formation of cyclo[CCHCHCHCHCH]* and OH* from C6H6* and O* on the (321) surface of molybdenum; optB88-vdW//rev-vdW-DF2 (remark: the same calculation in rev-vdW-DF2 missed its lab check); activation barrier from the separately adsorbed reactants 1.37 eV
Co(0001) with 1.2 Cl per nm² on its terrace, etch step *Co + *Cl → CoCl(g) (the Co is an adatom, and takes Cl from the terrace), 0.84 nm² cell; transition-state theory on r²SCAN+rVV10 (remark: not checked against measurements; the products lie above the transition state); log10 of the rate constant of crossing the barrier in s⁻¹ (25 °C) 8.2; log10 of the rate constant of crossing the barrier in s⁻¹ (250 °C) 10.2; log10 of the rate constant of crossing the barrier in s⁻¹ (600 °C) 11.3
amorphous InGaZnO_x (In/Ga/Zn molar ratio 5/1/3), Zn atom (with a share of the trapped electrons; neighbours O at 1.95, 1.98 and 2.11 Å; nearest metal Ga at 2.38 Å; 1.71 Å from the defect) at an O vacancy (charge 0; the missing O was bonded to 2 In, 1 Ga and 1 Zn; nearest metals Ga at 1.7 Å, Zn at 1.7 Å, In at 2.5 Å, In at 3.0 Å and Ga at 3.5 Å); HSE06 ΔSCF on r²SCAN geometries (remark: not checked against measurements; a learned potential made the glass); core-level Zn 2p binding-energy shift (relative to its element's mean in the defect-free film) -0.21 eV
perovskite CaTiO3 with 3 Sn for Ti in 8 formula units, one quasi-random cell, stress-free, space group P1, pseudocubic axes a ≤ b ≤ c; r²SCAN+rVV10 (remark: not checked against measurements); lattice constant a 3.852 Å; lattice constant b 3.866 Å; lattice constant c 3.870 Å; volume per formula unit 57.62 Å³; mean bond angle at the anions that join octahedra 151.0 degrees; largest deviation of a cell angle from 90° 1.4 degrees
amorphous InGaZnO4, O atom (neighbours Ga at 1.90 Å (which has 5 O), In at 2.09 Å (6 O), In at 2.10 Å (5 O); 2.55 Å from the defect) at an O vacancy (charge +2; the missing O was bonded to 2 In and 1 Zn; nearest metals Zn at 2.1 Å, In at 2.2 Å, In at 2.4 Å, Ga at 3.1 Å and Ga at 3.4 Å); r²SCAN ΔSCF (remark: not checked against measurements; a learned potential made the glass; without the cell's charged background, about 0.2 eV higher per unit of positive charge); core-level O 1s binding-energy shift (relative to its element's mean in the defect-free film) -0.10 eV
Si, complex formed by aluminum at a substitutional site and zinc at a substitutional site, charge 0, spin 1/2, about Cs symmetry, nucleus: Si with 4 Si at 2.36 to 2.37 Å, 3.82 Å from the atom with the most spin, mean of 2 alike; r²SCAN on HSE06 geometries (remark: the cell is far too small for this state); net spin on the atom (in its Voronoi cell) 0.016 electrons
antipolar Pbca phase of ZrO2, clamped to the polar phase's (001) plane at 0% biaxial strain, in its own lowest orientation; LDA (remark: not checked against measurements); energy relative to the polar Pca21 film -13.0 meV per formula unit
NbSi2 in P6222, No. 180, titanium substituting for silicon; LAK + defect scattering theory (remark: not checked against measurements); residual resistivity in the dilute limit (averaged over directions) 40.2 μΩ cm per at.%
L12 Al3Lu(111) roughened by a half-monolayer strip of its own atoms between two straight steps, steps about 15.3 Å apart, 180 Å² surface cell; r2SCAN (remark: not checked against measurements); fraction of reflected electrons that keep their in-plane wavevector 0.35; fraction of electrons reflected into another band 0.35
rock-salt TiN in Fm-3m, Cu on Ti's site; RPBE (remark: not checked against measurements); isotropic principal value of the elastic dipole (positive if it expands the crystal) 1.3 eV
CoAl(110) slab with one Cu atom substituted at the Co site 0.2 Å below its Al/Co-terminated surface; rev-vdW-DF2 (remark: this method missed its lab check on pure metals); substitution energy (Cu taken from solid Cu, Co returned to ferromagnetic solid Co) -0.11 eV; segregation energy (from the like site 4.1 Å deep, negative if this site is favored) -1.10 eV
Hf(MeCp)2Me(OMe) adsorbed on α-cristobalite SiO2(101) with 4.9 single silanols per nm², coverage 0.61 per nm², intact; rev-vdW-DF2//r²SCAN+rVV10 (remark: the same calculation in r2SCAN+rVV10 missed its lab check); adsorption energy (negative if bound) -1.00 eV
Ru(0001) (clean surface), ordered monolayer of the thiol C11H22S (R-SH → RS* + ½ H2, R = undec-10-enyl), 5.29 molecules per nm², 1 per cell; rev-vdW-DF2 (remark: this kind of calculation missed its lab check); monolayer thickness (from the uncoated surface's top atom to the molecules', not counting H) 15.7 Å
RhAl in Pm-3m, No. 221, random distribution of rhodium vacancies, 11.8 per 100 lattice sites, or 24% of the Rh sites; PBEsol; density of states at the Fermi level 0.28 states/(eV atom)
NiO (100) surface, no adsorbates, reaction Ni* + WCl6(g) → [1 W in Ni's place, with 4 Cl adsorbed]* + NiCl2(g) at a top Ni atom (originally bonded to 5 O), 1.38 nm² cell; HSE06-D3(BJ)//r²SCAN+rVV10 (remark: not checked against measurements; another spin state is close in energy); reaction energy of the conversion -2.64 eV
RuAl in Pm-3m, No. 221, fluorine at an interstitial site, most stable site, F next to 2 Al and 2 Ru, F taken from HF with release of H2; r²SCAN+rVV10 on rescaled r²SCAN geometries (remark: not checked against measurements); solution energy (without zero-point energy) 3.68 eV; solution energy (with zero-point energy from r2SCAN) 3.63 eV
O at an interstitial site in amorphous In-Zn oxide (In:Zn = 1:5 at. ratio), charge 0, as a peroxide ion, with O bonded to Zn at 1.99 Å, Zn at 2.01 Å, Zn at 2.30 Å, and O bonded to Zn at 1.96 Å, Zn at 2.05 Å; r2SCAN (remark: a learned potential made the glass); O-O bond length 1.479 Å; highest harmonic wavenumber of the defect's atoms, with the host held 875 cm-1; mean Bader charge of that O -0.71 e
reaction Ir(acac)3(g) + 9/2 CH3CH(CH3)OH(g) → Ir(s) + 9/2 CH3C(CH3)O(g) + 6 CH3CHO(g) + 3/2 C2H4(g), acac: acetylacetonate; ωB97M-V with measured sublimation enthalpies (remark: this method missed its lab check); reaction enthalpy at 298 K 4.15 eV
a 3-atom Al cluster on bare α-Al2O3(0001), unreacted with the surface; rev-vdW-DF2 (remark: the same calculation in r2SCAN+rVV10 missed its lab check; the flat form isn't level); energy of the heaped or upright form less the flat-lying form -0.51 eV
beta-Si3N4 in P63/m, No. 176, magnesium at an interstitial site, charge +2, no free-carrier scattering, averaged over directions; r²SCAN + T-matrix and Boltzmann transport (remark: this method missed its lab check on dopants that give free carriers; the defect's scattering is probably a little low; this method makes the pure crystal's conductivity far too high; rough, as an atom is too loosely held to be harmonic); lattice thermal conductivity at 300 K (1e17 defects/cm³) 205 W/(m K); lattice thermal conductivity at 300 K (1e18 defects/cm³) 204 W/(m K); lattice thermal conductivity at 300 K (1e19 defects/cm³) 194 W/(m K); lattice thermal conductivity at 300 K (1e20 defects/cm³) 146 W/(m K); lattice thermal conductivity at 300 K (1e21 defects/cm³) 61.1 W/(m K)
anatase (TiO2), Cl_{i} migration, path: the lowest for long-range travel within one plane, charge -1; HSE06 (remark: not checked against measurements); migration barrier 0.62 eV
gas-phase dissociation TiMe3⁻ → TiMe2⁻ + CH3; ωB97M-V//ωB97X-D3(BJ) (remark: not checked against measurements; a ground state's spin is unsure; spin-contaminated); dissociation energy at 0 K 2.73 eV
non-crystalline In-Zn oxide of metal composition In:Zn = 1:3, O atom (neighbours In at 2.06 Å (which has 6 O), In at 2.07 Å (4 O), In at 2.25 Å (6 O); 2.73 Å from the defect) at an O vacancy (charge +1; the missing O was bonded to 1 In and 3 Zn; nearest metals In at 1.9 Å, Zn at 2.2 Å, Zn at 2.5 Å, Zn at 2.5 Å and In at 3.3 Å); HSE06 on r²SCAN geometries (remark: not checked against measurements; a learned potential made the glass; it may ionize in a larger cell; this form is never the stable one in HSE06); isotropic ¹⁷O hyperfine coupling -76.4 MHz; principal ¹⁷O hyperfine value (smallest in size) -67.0 MHz; principal ¹⁷O hyperfine value (middle in size) -67.2 MHz; principal ¹⁷O hyperfine value (largest in size) -95.0 MHz
delta-Pd2Al3 in P-3m1; r2SCAN; lattice constant a 4.2179 Å; lattice constant c 5.1622 Å [lab value: a = 4.227, c = 5.167 Å]